## Mg4Cd4Se7Te (space group #25)
SOGGA results
remark: doubtful: it includes the strain energy of another functional's geometry
E_form: -0.78 eV per atom

## FeC4N6 (space group #136)
LDA results
remark: doubtful: it includes the strain energy of another functional's geometry
E_form: 0.11 eV per atom

## MgGa2 intermetallic (space group #139)
WC results
E_form: -0.09 eV per atom
experiment: MgGa2 (phase not stated): formation enthalpy -34.2 kJ/mol (referred to solid Mg and solid Ga)

## Mg3SnSSe3 (space group Cm)
MACE-MPA-0 (machine-learned potential) results
E_form: -1.01 eV per atom

## indium bismuth telluride (In2BiTe) (space group #123)
r2SCAN results
E_form: -0.20 eV per atom

## HfNF (space group R-3m)
r2SCAN+D3(BJ) results
E_form: -2.83 eV per atom

## Lu4CTe3 (space group #65)
r2SCAN results
E_form: -1.18 eV per atom

## lanthanum carbide (LaC2) (space group #225)
r2SCAN results
E_form: 1.83 eV per atom
experiment: LaC2 (I4/mmm): formation enthalpy -17 kcal/mol (298 K)

## lanthanum manganese cobalt phosphide (LaMnCoP2) (space group #22)
SOGGA results
remark: doubtful: it includes the strain energy of another functional's geometry
E_form: -1.09 eV per atom

## scandium copper oxide (Sc3CuO) (space group #63)
LDA results
remark: doubtful: it includes the strain energy of another functional's geometry
E_form: -1.52 eV per atom

## Ni6CuCo (space group P4/mmm)
PBEsol results
E_form: 0.01 eV per atom

## Pd2In (space group C2/m)
r2SCAN results
E_form: -0.57 eV per atom
experiment: Pd2In (Pnma): formation enthalpy -181.2 kJ/mol (powder, 320 K, liquid-tin solution calorimetry)